1. chalcopyrite CuInS2, (001) plane strained biaxially by +3%, remaining dimensions unchanged: HSE theoretical E_g 1.14 eV; vs measured: unstrained CuInS2 (I-42d): band gap 1.56 eV (powder, optical transmission)
2. In3GaTeS3 (Pm): revM06 theoretical E_g 3.11 eV
3. MgZn3Se3Te (Amm2), -1.5% biaxial strain in the (001) plane: PBEsol+D3(BJ) theoretical E_g 1.05 eV
4. SrCaSbI (R3m): r²SCAN theoretical E_g 1.51 eV
5. AgSn2Te3 (Immm, no. 71), +3% [010] uniaxial strain: HSE03 theoretical E_g 0.00 eV
6. fluorite-type NiSi2: GW (G0W0 from PBE) theoretical E_g 0.00 eV
7. CaAgZn2Al (Imm2, no. 44), fixed SrAgZn2Al cell: HISS theoretical E_g 0.00 eV
8. CaIr2Ge2 (Fmmm): MS-PBEl theoretical E_g 0.00 eV